Calculated properties

CsGdCdSe3 in Cmcm, #63
functional: optB88-vdW
computed smallest direct band-gap energy Eg,dir: 1.31 eV
experiment: band gap = 2.54 eV (single crystal, (001) face)

β-PbO2
functional: r²SCAN, corrected for spin-orbit coupling
formation energy per atom: -0.88 eV per atom
experiment: formation enthalpy = -277 kJ/mol (tetragonal)

scheelite-type NaIO4 in I41/a, #88
functional: r²SCAN+D3
remark: of the electrons alone, at long wavelengths
optical index n: 1.74
linear birefringence: 0.0495
experiment: refractive index = 1.743 (powder, at 589 nm, along c, grain immersion in white light)

NiCr2O4 in Fd-3m, #227
functional: HSE06
formation energy per atom: -2.10 eV per atom
experiment: formation enthalpy = -1375.7 kJ/mol (cubic, 298 K)

alpha-NiS in P63/mmc
functional: r²SCAN+D4
volume: 13.9 Å3/atom
experiment: volume = 13.60 Å³/atom (diffraction)

NZP-type RbTi2(PO4)3
functional: revPBE+D3
B0: 111 GPa
experiment: bulk modulus = 104 GPa (R-3c, single crystal, high-pressure single-crystal XRD)

rutile TiO2
functional: PBE0
ε_inf: 5.96
experiment: electronic permittivity = 7.37 (rutile, weighted mean over directions)

C15 HfCo2 in Fd-3m, #227
functional: AM05
a-axis lattice constant: 6.761 Å
experiment: a = 6.908 Å (MgCu2 type)